## intermetallic V<sub>5</sub>Pd (space group P4/mmm)
OFR2 results
atomic volume: 13 A^3/atom

## A15 Nb<sub>3</sub>In
LAK results
atomic volume: 20 A^3/atom
experiment: volume 18.64 Å³/atom (diffraction)

## F1 Mo1 Te2 (space group R-3m)
r2SCAN meta-GGA results
atomic volume: 23 A^3/atom

## PbFCl-type LaSF
GGA-PBEsol results
atomic volume: 18 A^3/atom
experiment: volume 18.96 Å³/atom (diffraction)

## intermetallic HfPb<sub>2</sub> (space group Cmcm)
r2SCAN meta-GGA results
atomic volume: 25 A^3/atom

## ordered CuAl<sub>0.5</sub>In<sub>0.5</sub>Br<sub>4</sub> (space group C2), (1+1) SL
HSE06 hybrid DFT results
atomic volume: 34 A^3/atom

## S1 Se1 Sn1 (space group P-3m1), (4+4) SL
DFT-LDA results
atomic volume: 23 A^3/atom

## Pb<sub>5</sub>SnSe<sub>6</sub> (lead tin selenide) (space group P4/mmm)
GGA-PBEsol results
atomic volume: 28 A^3/atom

## La2Rh4Si4ON (space group P4/nmm), 2 + 2 superlattice
r2SCAN meta-GGA results
atomic volume: 16 A^3/atom

## CaCoAuSi<sub>2</sub> (calcium cobalt gold silicide) (space group I-4m2)
HSE06 hybrid DFT results
remark: doubtful
atomic volume: 18 A^3/atom

## intermetallic WPt<sub>2</sub> (space group Immm)
GGA-PBEsol results
atomic volume: 15 A^3/atom

## Fe2Pt2NiAuCu2 (space group P-4m2), 2 + 2 superlattice
SevenNet-l3i5 (machine-learned potential) results
atomic volume: 14 A^3/atom

## Zn2Cd2S2SeTe (space group C2), 1 + 1 superlattice
r2SCAN meta-GGA results
atomic volume: 25 A^3/atom

## ZnGa<sub>2</sub>S<sub>4</sub> (zinc gallium sulfide) (space group P-42m)
PET-OMAD-S (machine-learned potential) results
atomic volume: 20 A^3/atom

## A15 Mo<sub>3</sub>Si
r2SCAN+SOC results
atomic volume: 15 A^3/atom
experiment: volume 14.58 Å³/atom (diffraction)

## MnAsTe2 (space group R-3m), 2 + 2 superlattice
GGA-PBEsol results
atomic volume: 23 A^3/atom